DFT results

orthorhombic NbCu3Se2S2 (Cmm2, orthorhombic) by hybrid DFT (HSE06) => calculated direct gap Eg,dir 2.886 eV
α-Si3N4 (P31c, trigonal), +2.4% uniaxial strain along [0001], other dimensions held by DFT (PBE) => calculated direct gap Eg,dir 4.745 eV [expt.: unstrained Si3N4 (P31c): optical gap = 5.6 eV (powder, diffuse reflectance edge)]
orthorhombic Ga2AlN3 (Imm2, orthorhombic), +1.5% biaxial strain in the (001) plane by DFT (PBEsol) => calculated direct gap Eg,dir 2.311 eV [expt.: Ga2AlN3 (alloy, P63mc): band gap = 4.09 eV (film, photoluminescence peak)]
MoTe2, sheet by HSE06@PBE => calculated direct gap Eg,dir 1.717 eV
SnWO5 (Pm) by TPSS => calculated direct gap Eg,dir 1.002 eV
hexagonal Ge3Si3N8 (P-6, hexagonal), -2% uniaxial strain along [0001] by DFT (PBE) => calculated direct gap Eg,dir 2.922 eV
orthorhombic Zr2HfPb3O9 (Cmmm, orthorhombic), on the lattice of Pb3HfTi2O9 by PBE0 => calculated direct gap Eg,dir 4.184 eV
trigonal AlGaInP3 (P3m1, trigonal), +2.25% biaxial strain in the (11-20) plane by PBE+D3(BJ) => calculated direct gap Eg,dir 0.930 eV
C (Fd-3m), -0.5% uniaxial strain along [110] by GW (G₀W₀@PBE) => calculated direct gap Eg,dir 7.261 eV [expt.: unstrained C (diamond, Fd-3m): smallest direct gap = 7.12 eV (onset of direct absorption, natural diamond, optical absorption)]
AlN (Fm-3m) by PBE+D3 => calculated direct gap Eg,dir 5.675 eV [expt.: AlN (F-43m): smallest direct gap = 5.93 eV (film, spectroscopic ellipsometry)]
clausthalite (PbSe) by LDA+SOC (remark: doubtful: the gap is so narrow that the bands may be crossed or inverted) => calculated direct gap Eg,dir 0.074 eV [expt.: smallest direct gap = 0.29 eV (rocksalt, 300 K)]
In2Ga3P5 (C2), on the lattice of In2Ga3As5 by hybrid DFT (HSE06) => calculated direct gap Eg,dir 0.963 eV [expt.: Ga0.6In0.4P (alloy, F-43m): band gap = 1.85 eV (approximate, 30-35 nm film made by In ion implantation into GaP(111) and annealing)]